First-principles data

With Stillinger-Weber (force field), we obtain for cubic zinc sulfide (+2% equibiaxial strain in (001)) a volume of 20 Å^3/atom. Experiment gives unstrained ZnS (F-43m) a volume of 19.84 Å³/atom (diffraction).